When In₂Te₅ (C2/m) is calculated with r2SCAN+D3(BJ), the a is 13.64 Å, the length of lattice vector b is 4.330 Å, the unit-cell edge length c is 10.00 Å, the crystallographic density D_x is 5.914 g cm⁻³, the average nearest-neighbour interatomic distance is 2.815 Å and the lattice parameter β (conventional cell) is 124.4 degrees.
When La₂FeZnO₆ (R3̄) (at 10 GPa) is calculated with PBEsol, the a is 5.411 Å, the unit-cell edge length c is 12.85 Å, the crystallographic density D_x is 7.571 g cm⁻³, the average nearest-neighbour interatomic distance is 1.971 Å, the shortest La nearest-neighbour distance is 2.393 Å and the maximum first-shell La–neighbour separation r_max is 2.693 Å.
We ran r2SCAN on CuAgGaBO₄ (I4̄) and found that its a is 4.769 Å, its unit-cell edge length c is 7.319 Å, its crystallographic density D_x is 6.305 g cm⁻³ and its average nearest-neighbour interatomic distance is 1.723 Å.
We ran r2SCAN on Al₂PSb (R3m) (at 3 GPa) and found that its a is 4.060 Å, its unit-cell edge length c is 40.02 Å, its crystallographic density D_x is 3.605 g cm⁻³, its average nearest-neighbour interatomic distance is 2.438 Å, its shortest P nearest-neighbour distance is 2.343 Å and its maximum first-shell P–neighbour separation r_max is 2.438 Å.
When VMo (Cmmm) is calculated with r2SCAN, the a is 3.072 Å, the length of lattice vector b is 4.441 Å, the unit-cell edge length c is 4.221 Å, the crystallographic density D_x is 8.472 g cm⁻³, the average nearest-neighbour interatomic distance is 2.610 Å and the average bond length from Mo to its 8 closest atoms is 2.655 Å.
When Na₂MgZnAs₂ (P4̄m2) is calculated with HSE06, the a is 4.526 Å, the unit-cell edge length c is 6.400 Å, the crystallographic density D_x is 3.616 g cm⁻³, the average nearest-neighbour interatomic distance is 2.765 Å and the average bond length from As to its 8 closest atoms is 2.772 Å.
When BaGa₃Al (I4mm) is calculated with r2SCAN, the a is 4.584 Å, the unit-cell edge length c is 10.79 Å, the crystallographic density D_x is 5.468 g cm⁻³ and the average nearest-neighbour interatomic distance is 2.816 Å.
We ran r2SCAN on Ta₂WCN₂ (Amm2) and found that its a is 2.865 Å, its length of lattice vector b is 2.935 Å, its unit-cell edge length c is 15.22 Å, its crystallographic density D_x is 15.20 g cm⁻³ and its average nearest-neighbour interatomic distance is 2.214 Å.
When CuAlCOCl₄ (P1̄) (+1% uniaxial strain along [100]) is calculated with r2SCAN+D3(BJ), the a is 6.757 Å, the length of lattice vector b is 6.901 Å, the unit-cell edge length c is 8.484 Å, the crystallographic density D_x is 2.347 g cm⁻³, the average nearest-neighbour interatomic distance is 1.848 Å and the shortest Cu nearest-neighbour distance is 1.802 Å. In the lab, CuAlCOCl4 (P-1) shows a = 6.875, b = 7.009, c = 8.736 Å (single crystal, 298 K, single-crystal X-ray diffraction, on the paper's own axes).
When KCdP (P63/mmc) is calculated with r2SCAN, the a is 4.396 Å, the unit-cell edge length c is 9.946 Å, the crystallographic density D_x is 3.640 g cm⁻³ and the average nearest-neighbour interatomic distance is 2.877 Å.
When BeGaAlTe₄ (I4̄) (+0.8% biaxial strain in the (001) plane) is calculated with HSE06, the a is 5.900 Å, the unit-cell edge length c is 11.70 Å, the crystallographic density D_x is 5.022 g cm⁻³, the average nearest-neighbour interatomic distance is 2.522 Å, the shortest Te nearest-neighbour distance is 2.475 Å and the maximum first-shell Te–neighbour separation r_max is 2.643 Å.
We ran r2SCAN on wurtzite MgSe (+1% biaxial strain in the (0001) plane) and found that its a is 4.265 Å, its unit-cell edge length c is 6.751 Å, its crystallographic density D_x is 3.226 g cm⁻³, its average nearest-neighbour interatomic distance is 2.584 Å, its shortest Se nearest-neighbour distance is 2.584 Å and its maximum first-shell Se–neighbour separation r_max is 2.586 Å. When unstrained MgSe (hexagonal, P63mc) is measured, a = 4.145, c = 6.723 Å. When unstrained MgSe (phase not stated) is measured, the density is 4.21 g/cm³.
We ran r2SCAN on Sr₂MgAg (P4mm) and found that its a is 3.821 Å, its unit-cell edge length c is 9.224 Å, its crystallographic density D_x is 3.790 g cm⁻³ and its average nearest-neighbour interatomic distance is 3.193 Å.
We ran r2SCAN+rVV10 on Y₂AlInI₈ (P1̄) and found that its a is 8.101 Å, its length of lattice vector b is 8.391 Å, its unit-cell edge length c is 8.840 Å, its crystallographic density D_x is 4.464 g cm⁻³ and its average nearest-neighbour interatomic distance is 3.056 Å.
When Sc3Pd2Ni (P4/mmm) is calculated with r2SCAN, the a is 3.231 Å, the unit-cell edge length c is 9.836 Å, the crystallographic density D_x is 6.572 g cm⁻³ and the average nearest-neighbour interatomic distance is 2.795 Å.
We ran r2SCAN on Na₃VS₂Se₂ (Cmm2) and found that its a is 9.491 Å, its length of lattice vector b is 10.08 Å, its unit-cell edge length c is 6.926 Å, its crystallographic density D_x is 1.714 g cm⁻³ and its average nearest-neighbour interatomic distance is 2.423 Å.
When Pd3In (Pm-3m) is calculated with r2SCAN, the a is 3.999 Å, the crystallographic density D_x is 11.27 g cm⁻³, the average nearest-neighbour interatomic distance is 2.828 Å, the shortest Pd nearest-neighbour distance is 2.828 Å and the maximum first-shell Pd–neighbour separation r_max is 2.828 Å.
We ran r2SCAN on ScCoAgZn (Imm2) and found that its a is 4.459 Å, its length of lattice vector b is 4.462 Å, its unit-cell edge length c is 6.318 Å, its crystallographic density D_x is 7.323 g cm⁻³, its average nearest-neighbour interatomic distance is 2.732 Å and its average bond length from Co to its 8 closest atoms is 2.733 Å.
When Co₃GeAl₂ (P4/mmm) is calculated with r2SCAN, the a is 2.856 Å, the unit-cell edge length c is 8.480 Å, the crystallographic density D_x is 7.285 g cm⁻³ and the average nearest-neighbour interatomic distance is 2.442 Å.
When chalcopyrite CuAlS2 (I-42d) (+3% uniaxial strain along [001]) is calculated with r2SCAN, the a is 5.234 Å, the unit-cell edge length c is 10.79 Å, the crystallographic density D_x is 3.474 g cm⁻³, the average nearest-neighbour interatomic distance is 2.281 Å, the shortest Cu nearest-neighbour distance is 2.310 Å and the maximum first-shell Cu–neighbour separation r_max is 2.310 Å. In experiments on unstrained CuAlS2 (I-42d), a = 5.323 Å. In experiments on unstrained CuAlS2 (chalcopyrite, I-42d), the density is 3.47 g/cm³.
We ran r2SCAN on Ta3Mo2 (R-3m) and found that its a is 4.524 Å, its unit-cell edge length c is 14.33 Å, its crystallographic density D_x is 14.41 g cm⁻³ and its average nearest-neighbour interatomic distance is 2.748 Å.
We ran HSE06 on ZnIn₂S₂Se₂ (P1) (at 8 GPa) and found that its a is 5.341 Å, its length of lattice vector b is 5.379 Å, its unit-cell edge length c is 6.615 Å, its crystallographic density D_x is 5.514 g cm⁻³, its average nearest-neighbour interatomic distance is 2.365 Å and its shortest Se nearest-neighbour distance is 2.404 Å.
When AlBN₂ (P4̄m2) (-0.75% biaxial strain in the (110) plane) is calculated with r2SCAN, the a is 2.800 Å, the unit-cell edge length c is 4.081 Å, the crystallographic density D_x is 3.415 g cm⁻³, the average nearest-neighbour interatomic distance is 1.691 Å, the shortest Al nearest-neighbour distance is 1.829 Å and the maximum first-shell Al–neighbour separation r_max is 1.829 Å.
We ran r2SCAN on Ca5B3O9F (Cm) (+0.75% uniaxial strain along [010]) and found that its a is 8.103 Å, its length of lattice vector b is 16.16 Å, its unit-cell edge length c is 3.528 Å, its crystallographic density D_x is 2.896 g cm⁻³, its average nearest-neighbour interatomic distance is 1.688 Å and its shortest F nearest-neighbour distance is 2.357 Å. Experimentally, Ca5B3O9F (Cm) has a = 8.129, b = 16.051, c = 3.539 Å (diffraction structure determination, on the paper's own axes).